Calculated properties

orthorhombic BaBiO$_{2}$Cl in Cmcm, no. 63 by DFT-HSE06 => theoretical band gap E$_{g}$ 4.37 eV; vs lab value: band gap = 3.71 eV (powder, UV-vis diffuse reflectance)